First-principles data

[GGA-PBEsol] CsRbTe (P4/nmm), V_Rb⁰ center, periodic cell with 24 atoms: total magnetization of the cell = 1 μ_B, highest spin moment of any atom = 0.147 μ_B
[GGA-PBEsol] K2HgCl4 (C2/m), (001) surface plane, film 13.8 angstroms in thickness: calculated band-gap energy = 2.68 eV
[r2SCAN+D3(BJ)-ATM+SOC] Au3Cu (Pm-3m): electronic density of states near the Fermi level (within about 0.4 eV) = 0.295 states/eV per atom
[r2SCAN meta-GGA] TiIr4Zn2Ga (P4/mmm), Nb_Ti center, 1/4 substitution: unit cell dimension a = 4.273 Å, lattice constant c = 6.103 Å, ⟨d⟩ from the doped site to its 8 NNs = 2.656 Å, change in cell volume per atom = 0.773 %
[GGA-PBEsol] DyPtGa (Pnma), (001) surface, 3.8 Å film: nearest-neighbor distance averaged over all atoms = 2.618 Å, film thickness measured between the outermost atomic centers = 2.530 Å, minimum distance between any two atoms = 2.518 Å
[DD-r2SCANH] Cs4KCuO2Se (P4/mmm): calculated largest spacing between adjacent energy levels near the Fermi level = 3.370 eV, calculated ε(lowest unoccupied) − ε(highest occupied) = 3.370 eV
[r2SCAN meta-GGA] rosiaite-type calcium metaantimonate: V/N = 13.4 A^3/atom [observed: volume = 13.27 Å³/atom (294 K, diffraction)]
[r2SCAN meta-GGA] ZrU3S4Se4 (Pm): highest spin moment of any atom = 1.919 μ_B, energy relative to the composition-weighted average of USSe and ZrSSe in their Pnma forms = 22.28 meV per atom
[HSE06 hybrid DFT] chalcopyrite-type CuPN2: calculated largest spacing between adjacent energy levels near the Fermi level = 3.295 eV, calculated ε(lowest unoccupied) − ε(highest occupied) = 3.295 eV
[HSE12] AgBi3O4Br2 (Amm2): calculated band-gap energy = 3.38 eV
[r2SCAN+SOC] NbWMo (I4mm), (110) surface, 11.2 Å film: surface energy γ = 2.99 J/m²
[PBEsol+DMFT] Y2CoAl (P4/mmm): maximum PM-phase persistent d-shell moment = 0.600 μ_B, instantaneous d-shell moment (maximum over sites) = 1.543 μ_B